First-principles data

At the PET-OMAD-S+D3(BJ) (machine-learned potential) level, tantalum diarsenide (TaAs2) [No. 12] shows a mean atomic volume of 17.1 Å³ per atom.
At the LDA level, K4CdP2 [No. 166] (+1% [0001] uniaxial strain) shows a min. optical phonon freq. at Γ (imag. as negative) of 54.01 1/cm.
According to PET-MAD-S 1.6 (machine-learned potential), Sc6GaN7 [Immm] (+1% biaxial strain in the (100) plane) has a total energy per atom referenced to zero strain of 3.182 meV/atom and an average in-plane normal stress (+ tensile, − compressive) of 4.544 GPa.
At the PET-OMat-S (machine-learned potential) level, GST124 (GeSb2Te4) [No. 119] (at a pressure of 1.5 GPa) shows a mean atomic volume of 31.3 Å³ per atom.
According to CHGNet 0.3.0 (machine-learned potential), a sheet of Nb2Se3Te (strained +2% along both in-plane axes) has a total energy per atom referenced to zero strain of 5.857 meV/atom and an avg. in-plane σ_2D (tension > 0) of 1.262 N/m.
According to LDA, Zr2Ir [No. 140] ((001) biaxial strain, ε = +0.5%) has a mean atomic volume of 19.3 Å³ per atom.
At the PET-OMat-S (machine-learned potential) level, Hf5CN4 [I4/mmm] (-3% uniaxial strain along [110]) shows a total energy per atom referenced to zero strain of 18.30 meV/atom and a σ_uniaxial (tensile > 0) of -17.48 GPa.
At the MACE-MPA-0 (machine-learned potential) level, VMnFe4 [No. 187] shows a min. optical phonon freq. at Γ (imag. as negative) of 39.46 1/cm.
According to PBE, CaZnPt3O8 [R3m] (remark: doubtful) has a m_h* (harmonic average over directions) of 3.665 mₑ.
At the GW (G0W0 from PBE) level, rock-salt potassium chloride [No. 225] ((001) biaxial strain, ε = -1.2%) shows a computed energy band gap of 7.92 eV. Experimentally, unstrained KCl (Fm-3m) has a band gap of 8.1 eV (threshold of recombination-luminescence excitation).
According to LDA, a sheet of WSeTe (+0.75% uniaxial strain along the shortest lattice vector) (remark: doubtful) has an EA of 4.06 eV.
According to PBE, a sheet of Ga3Te2Se (+3% biaxial strain in its plane) (remark: doubtful) has an ionization potential (IP) of 5.31 eV.
According to B3LYP+D3(BJ)-ATM, HfTiO4 [C2/m] has a computed E_g (direct) of 5.401 eV.
According to PBE+D3(BJ), Rb3Cl2Br [No. 187] (+2.4% strain along the [0001] axis, no transverse cell relaxation) has a computed E_g (direct) of 4.111 eV.
At the Stillinger-Weber (force field) level, Cd4SeTe3 [Pmm2] (-4.5% biaxial strain in the (100) plane) shows a mean atomic volume of 30.6 Å³ per atom.
At the HSE06@PBE level, CuPt-ordered Ga2PAs shows a computed energy band gap of 1.46 eV. When Ga2PAs (alloy, F-43m) is measured, the band gap is 2.0 eV (300 K).
At the PBE+D3(BJ) level, Cu2WS2Se2 [No. 42] (at a pressure of 2 GPa) shows a unit-cell parameter a of 7.570 Å, a cell parameter along the b axis of 7.731 Å, a unit-cell parameter c of 9.771 Å, a ρ of 6.191 g/cm^3, an average nearest-neighbor distance of 2.291 Å and a shortest Se–X distance (X in the first shell) of 2.369 Å.
According to rSCAN, MnRu3 [No. 47] (remark: doubtful) has a net spin moment of 0.58 μB per atom.
At the PBEsol level, W6Mo [No. 69] ((010) biaxial strain, ε_∥ = +2%, ε_⊥ = 0) shows a DOS near E_F (about ±0.2 eV) of 0.507 states/eV per atom, a total energy per atom referenced to zero strain of 26.75 meV/atom and an average in-plane normal stress (+ tensile, − compressive) of 13.22 GPa.
According to PBE0@PBE, a sheet of arsenic telluride (As2Te3) has an ionization potential (IP) of 5.22 eV.
According to PBEsol, potassium cobalt fluoride (KCoF3) [No. 123] (+1.6% [110] uniaxial strain) has a net spin moment of 0.00 μB per atom.
At the PBE level, Nd5Cr2C6 [No. 166] shows an E_form of 0.43 eV/atom.
According to PBEsol, Nb4MnC2S4 [No. 10] has a shortest C–X distance (X in the first shell) of 2.188 Å and a longest center-to-vertex distance in the C coordination polyhedron of 2.217 Å.
At the PBE level, copper metavanadate (CuV2O6) [No. 2] ((010) biaxial strain, ε = -0.75%) shows a net spin moment of 0.11 μB per atom.